Computed values

| Formula | Symmetry | Theory | Remark | Result | experiment |
|---|---|---|---|---|---|
| Pt₅Se₄ | #14 | r²SCAN+rVV10 | - | a-axis lattice constant 6.602 Å; b-axis lattice constant 4.623 Å; lattice constant c 11.162 Å; β 101.55 degrees | a = 6.577, b = 4.61, c = 11.122 Å (X-ray diffraction, on the paper's own axes) |
| alpha-SrTa₂O₆ | - | rVV10 | - | a-axis lattice constant 11.177 Å; b-axis lattice constant 7.709 Å; lattice constant c 5.668 Å | a = 11.013, b = 7.632, c = 5.621 Å (diffraction, on the paper's own axes) |
| tetragonal FeTe | - | PBE+D3 | - | a-axis lattice constant 3.603 Å; lattice constant c 6.296 Å | a = 3.82, c = 6.29 Å (295 K, powder X-ray diffraction) |
| argyrodite-type Ag₈SiS₆ | #33 | MS2 | it relaxed far from the starting structure | a-axis lattice constant 14.923 Å; b-axis lattice constant 7.451 Å; lattice constant c 10.459 Å | a = 15.058, b = 7.436, c = 10.541 Å (298 K, powder XRD, on the paper's own axes) |